DFT results

* NbAs (niobium monoarsenide) in #109, Mn_As, 1-in-18 replacement: r²SCAN lattice parameter a 3.463 Å, unit-cell parameter c 11.77 Å, avg. dopant–NN distance (6 neighbors) 2.686 Å, change in cell volume per atom 0.337 %
* Fe2Ir9Ni in #123, V_Ni⁰, 48-atom host supercell, chemical potentials taken from the elemental phases: GGA-PBEsol (remark: doubtful: the cells may be in different spin or electronic states, so their differences needn't come from the stated change) formation enthalpy 1.81 eV
* Rb2Te5 (001) surface in #12, 15.3 Å thick film: r2SCAN+rVV10 ionization potential (IP) 3.41 eV
* TiPd3 (100) surface in #139, 9.7 Å thick film: r2SCAN+rVV10 density of states within about 0.2 eV of the Fermi energy 0.584 states/eV per atom
* Fr2AsP2 in #69, V_Fr⁰ (8-fold site), cell size N_atoms = 30: r2SCAN+rVV10 calculated largest gap near E_F 0.839 eV, calculated energy of the lowest unoccupied state relative to the highest occupied state 0.000 eV
* Ca2SnO4 (dicalcium stannate) in #55, Au_Sn, 1-in-4 replacement: MS-B86bl calculated energy of the lowest unoccupied state relative to the highest occupied state 0.479 eV
* Ta2Nb in #139: HSE (remark: doubtful: it includes the strain energy of another functional's geometry) formation energy per atom 0.00 eV per atom
* Zn2SiO4 (zinc orthosilicate) in #121, (100) surface plane, 4.7 Å thick film: DFT-LDA (remark: doubtful: it includes the strain energy of another functional's geometry) surface energy σ 1.04 J m-2
* Y4As3Te in P63/mmc, Cl substituting for Te, 1 in 6: r²SCAN ΔE_sub 0.23 eV
* Zn5SSe2Te2 (100) surface in #119, 8.2 Å thick film: GGA-PBEsol electron affinity 3.66 eV
* Mn2FePd3Ni6 in #38, Mn_Pd⁰ (next to 2 Fe, 2 Mn, 6 Ni and 2 Pd), 24-atom host supercell, chemical potentials taken from the elemental phases: r²SCAN formation enthalpy 0.11 eV
* YSO (110) surface in #64, 7.7 Å thick film: HSE average nearest-neighbor distance ⟨d_NN⟩ 2.111 Å, z_max − z_min of the slab's atomic positions 7.256 Å, minimum atomic pair distance r_min 2.033 Å
* Na2CdMnCl6 in #146: DFT-LDA maximum spin magnetic moment on a single atom 4.280 μB
* NiCuSn4 in #123: PBEsol+DMFT maximum dynamically screened moment of a d shell in the paramagnetic state 0.044 μB, max. instantaneous d moment 0.950 μB
* Ba4Mg2RhCu in #187, Rh_Mg⁰ (next to 3 Cu), cell size N_atoms = 32: GGA-PBEsol density of states within about 0.4 eV of the Fermi energy 0.788 states/eV per atom
* ZnSnF6 in R-3, Ga substituting for Sn, 1 in 4: HSE (remark: doubtful: the run may have ended in a false, metastable or unconverged electronic or spin state) calculated largest gap near E_F 5.690 eV, calculated energy of the lowest unoccupied state relative to the highest occupied state 0.000 eV
* Cs2AgBiCl6 (caesium silver bismuth chloride) in #87, (100) surface plane, 11.3 Å thick film: GGA-PBEsol ionization potential (IP) 5.67 eV; vs experiment: Cs2AgBiCl6 (Fm-3m): ionisation energy = 6 eV (film, UPS)
* Fe2Pt3Al (010) surface in #65, 5.8 Å thick film: EAM (force field) surface energy σ 2.15 J m-2
* La4PtSeTe2 in #74: HSE density of states within about 0.4 eV of the Fermi energy 0.548 states/eV per atom
* β-As2Te3 in R-3m, Co substituting for Te (3-fold site), 1 in 21: r2SCAN+rVV10 calculated largest gap near E_F 0.279 eV, calculated energy of the lowest unoccupied state relative to the highest occupied state 0.000 eV; vs experiment: undoped As2Te3 (C2/m): band gap = 1.0 eV (298 K)
* BaH2TeO2F4 in Pmn21, (100) surface, 16.4 Å film: HISS calculated energy gap 7.08 eV; vs experiment: bulk BaH2TeO2F4 (Pmn21): optical gap = 5.9 eV
* Y8CSe3S4 in R-3m, neutral Y interstitial, 32-atom cell: rSCAN density of states within about 0.4 eV of the Fermi energy 0.391 states/eV per atom
* Tl2GeSe3 in #2, B_Ge, 1-in-6 replacement: HSE calculated largest gap near E_F 1.613 eV, calculated energy of the lowest unoccupied state relative to the highest occupied state 0.000 eV; vs experiment: undoped Tl2GeSe3 (triclinic, P-1): band gap = 1.7 eV
* In2Ga2AlAs5 in I-4m2, Pb substituting for In, 1 in 6: r²SCAN ΔE_sub 1.60 eV